SrW₅Si₃ (#99) by DFT (r2SCAN) → volume per atom 17.5 Å3/atom
MgPO4 (C2/m), no spin by r²SCAN+U → volume per atom 12.0 Å3/atom
HfMoCo₅ZnGa₂ (#12) by DFT (r2SCAN) → volume per atom 12.8 Å3/atom
NaMnNbO3 (P3m1) by r²SCAN+U → volume per atom 11.4 Å3/atom
NiW2O7 (Pa-3) by r²SCAN+U+rVV10 → volume per atom 16.7 Å3/atom
TiGaSn (#65), non-spin-polarized by DFT (r2SCAN) → volume per atom 20.2 Å3/atom
Mo₂CoNiPt₃ (#11) by DFT (r2SCAN) → volume per atom 14.1 Å3/atom
MgCrF₆ (#148) by r²SCAN+U → volume per atom 12.0 Å3/atom [lab value: volume 12.29 Å³/atom (diffraction)]
AlVO(BO₃) (#62) by r²SCAN+U → volume per atom 9.2 Å3/atom
In2HfO5 (P-1) by DFT (r2SCAN) → volume per atom 12.4 Å3/atom
LaGa₃O₃ (#2) by DFT (r2SCAN) → volume per atom 13.9 Å3/atom
FeZrF₆ (#2) by r²SCAN+U → volume per atom 15.5 Å3/atom
NiCu₄P₂ (#57) by r²SCAN+rVV10 → volume per atom 11.8 Å3/atom
Zn₂SiO₄ (#74) by DFT (r2SCAN) → volume per atom 12.0 Å3/atom [lab value: Zn2SiO4 (R-3): volume 12.52 Å³/atom (diffraction)]
ZnAl₂SiN₄ (#4) by DFT (r2SCAN) → volume per atom 10.3 Å3/atom
Ti₇Mn₄Co₄Ga (#215) by DFT (r2SCAN) → volume per atom 12.7 Å3/atom